Calculated properties

- NaInH4 in Cmcm, orthorhombic: DD-RSH-CAM calculated electronic band gap 6.81 eV
- VRh3 in P63/mmc, hexagonal: HSEsol calculated electronic band gap 0.00 eV
- Hf2Ta3VC4 in C2: HISS+SOC average volume per atom 13.1 Å³ per atom
- Hf5TiMo2Ga4 in Cm: SevenNet-0 (machine-learned potential) average volume per atom 18.0 Å³ per atom
- Na2LaTlI6 in R3, rhombohedral: PBEsol lowest optical-branch frequency at the BZ center (negative for an imaginary mode) 23.71 cm⁻¹, mean clamped-ion dielectric constant 4.219, static refractive index n(0) averaged over directions 2.054, ne − no 0.009
- SrGe3Si in I4mm, tetragonal: BLYP average volume per atom 24.7 Å³ per atom
- HgPtCl6 in C2/m, monoclinic, +3% uniaxial strain along [001], other dimensions held: r2SCAN+D3(BJ) (remark: without LO-TO splitting) highest optical phonon frequency at Γ 332 cm⁻¹
- Be2STe in I-42d, tetragonal: r2SCAN hole conductivity effective mass (directional harmonic mean) 0.551 mₑ
- Ta2Se5 in Cmmm: SCAN+rVV10 average volume per atom 27.8 Å³ per atom
- ZrCu2Ga2 in I4/mmm, tetragonal: r2SCAN ρ 7.729 g/cm3, mean nearest-neighbour distance 2.493 Å, a-axis lattice constant 3.862 Å, c lattice constant 10.31 Å, average of the 5 shortest interatomic distances from the Ga site 2.378 Å
- InSb in Cmcm, orthorhombic, +1.2% biaxial strain in the (010) plane: LDA mean density of states in a window of roughly ±0.4 eV centred on EF 0.430 states/eV per atom
- CdPb5Se3Te3 in P3m1, trigonal: PBEsol formation energy per atom -0.31 eV atom⁻¹
- beta-V2O5, +2.4% uniaxial strain along [100], other dimensions held: PET-MAD-S 1.6+D3(BJ) (machine-learned potential) (remark: without LO-TO splitting) highest optical phonon frequency at Γ 1059 cm⁻¹ [experimental value: unstrained V2O5 (P21/m): highest zone-centre phonon 1017 cm⁻¹ (powder, Raman spectroscopy)]
- Al2PAs in R-3m, rhombohedral: PET-OMat-S (machine-learned potential) C44 32.59 GPa, polycrystalline Poisson's ratio ν (Hill average) 0.256, Vickers hardness (empirical model) 5.789 GPa, longitudinal wave speed cL in a polycrystal 6.363 km s⁻¹, aggregate shear-wave velocity VS 3.643 km s⁻¹, Debye temperature from elastic wave velocities 423.9 K
- Cu3Pt in Pmm2, orthorhombic: MACE-MPA-0 (machine-learned potential) average volume per atom 13.1 Å³ per atom
- IrAl7 in Pmmm: PET-OMAD-S (machine-learned potential) GH 47.51 GPa, Hill-averaged Young's modulus 124.0 GPa, polycrystalline Poisson's ratio ν (Hill average) 0.305, longitudinal wave speed cL in a polycrystal 5.718 km s⁻¹, aggregate shear-wave velocity VS 3.027 km s⁻¹, Debye temperature from elastic wave velocities 406.1 K
- HfZrS3Te in Cm, monoclinic, +1.5% biaxial strain in the (100) plane: r2SCAN+D3(BJ) average volume per atom 25.8 Å³ per atom
- CoPSe in Pmn21, orthorhombic: LDA mean density of states in a window of roughly ±0.2 eV centred on EF 0.096 states/eV per atom
- CoSi in Immm: r2SCAN lowest optical-branch frequency at the BZ center (negative for an imaginary mode) 184.9 cm⁻¹
- Ca3PtAl3Sn2 in P-62m, hexagonal: PBEsol formation energy per atom -0.70 eV atom⁻¹
- IrPtRu2Ni4Si4 in I4mm, tetragonal: PET-OMat-S (machine-learned potential) average volume per atom 12.5 Å³ per atom
- MgLaCo2P2 in P-3m1: r2SCAN formation energy per atom -0.76 eV atom⁻¹
- Sc3ZnIn3Si2 in P-62m: PBEsol formation energy per atom -0.42 eV atom⁻¹
- Zr3S3SeTe2 in Cm, monoclinic, -3% biaxial strain in the (001) plane: optPBE-vdW (remark: doubtful: the gap is so narrow that the bands may be crossed or inverted) calculated min. direct gap 0.115 eV